DFT results

Task: estimate the DFT (PBE) result for a two-dimensional (2D) nanosheet of boron antimonide (+2% biaxial strain in its plane).
Answer: computed lowest direct band-gap energy E<sub>dir</sub> 0.393 eV

Q: What does DFT (r2SCAN) give for SrCa2F6 in P-3m1?
A: The computed lowest direct band-gap energy E<sub>dir</sub> is 8.031 eV.

Q: What does r²SCAN+D4 give for Cd5Zn2SSe6 in R3m?
A: The computed lowest direct band-gap energy E<sub>dir</sub> is 1.168 eV.

Q: What does HSE06@PBE give for AlIn<sub>5</sub>P<sub>6</sub> in #115 (at 6 GPa)?
A: The computed lowest direct band-gap energy E<sub>dir</sub> is 2.142 eV.

Q: What does GW (G₀W₀@PBEsol) give for ZrAl<sub>2</sub>PbO<sub>6</sub> in #123?
A: The computed lowest direct band-gap energy E<sub>dir</sub> is 4.038 eV.

Task: estimate the r²SCAN0 result for ordered GaP<sub>0.5</sub>Sb<sub>0.5</sub> in #115 (on the lattice of Ga2PAs).
Answer: computed lowest direct band-gap energy E<sub>dir</sub> 1.828 eV

Q: What does HSE06+D4 give for GaIn<sub>2</sub>PAs<sub>2</sub> in #8 (+1% biaxial strain in the (001) plane) (remark: doubtful: the step to a band edge, which was taken from another method's bands, may not hold here)?
A: The computed lowest direct band-gap energy E<sub>dir</sub> is 0.887 eV.

Q: What does hybrid DFT (HSE06) give for Ba2SrTi3O9 in P4/mmm?
A: The computed lowest direct band-gap energy E<sub>dir</sub> is 3.331 eV.

Measurements on BN (hexagonal layered, P63/mmc) find a smallest direct gap of 6.36 eV (film, 300 K, photocurrent excitation spectroscopy).
Q: What does HSE06@PBE give for boron nitride in #42 (+2% uniaxial strain along [010])?
A: The computed lowest direct band-gap energy E<sub>dir</sub> is 5.925 eV.

Task: estimate the DFT (LDA) result for Ge<sub>2</sub>SbAsTe<sub>5</sub> in #156 (+1.5% biaxial strain in the (0001) plane).
Answer: computed lowest direct band-gap energy E<sub>dir</sub> 0.298 eV

As measured, GaP0.5As0.5 (alloy, F-43m) has a smallest direct gap of 2.04 eV (polycrystal, 1e+17 carriers per cm³, 300 K, electroreflectance).
Task: estimate the DFT (LDA) result for CuPt-ordered GaP<sub>0.5</sub>As<sub>0.5</sub>.
Answer: computed lowest direct band-gap energy E<sub>dir</sub> 1.000 eV

Task: estimate the AM05 result for LaKC<sub>2</sub>O<sub>6</sub> in #8 (+3% biaxial strain in the (001) plane, other dimensions held).
Answer: computed lowest direct band-gap energy E<sub>dir</sub> 3.892 eV